Calculated properties

| Crystal | Space group | System | Functional | Calculated band gap [eV] | observed |
|---|---|---|---|---|---|
| CuAu-I AlGaAs2 | - | external pressure of 4 GPa | PBEsol | 1.16 | - |
| PtTe | R-3m | (0001) plane strained biaxially by +1.6% | HISS | 0.00 | unstrained PtTe (R-3m): band gap 0 eV (a metal, no gap) |
| C40 chromium disilicide | - | (0001) plane strained biaxially by -1.5% | HSE06 | 1.44 | unstrained CrSi2 (P6222): band gap 0.3 eV (300 K) |
| AgAuCaGe2 | I-4m2 | in the unit cell of CaAuCuGe2 | HSE06 | 0.00 | - |
| Ca2ZnO3 | Immm | - | DD-r2SCANH | 5.31 | - |
| WIr4Al3 | P4/mmm | on the lattice of WCu4Al3 | PBEsol | 0.00 | - |
| Zn2K3RbAs2H2 | Pm | -1.2% [001] uniaxial strain | evGW@r2SCAN | 3.22 | - |
| CuCo3Pr2B4 | C222 | - | PBEsol+SOC | 0.00 | - |
| Ga6P3AsSb2 | P3m1 | - | HSE06 | 0.34 | - |
| Zr2MoPd | P4/mmm | - | HSE06 | 0.00 | - |
| Cd2YSbO6 | R3 | - | r²SCAN | 2.51 | - |
| Zn4Cd2S3Se3 | P3m1 | +1% biaxial strain in (10-10), no Poisson relaxation | HSE06 | 1.64 | - |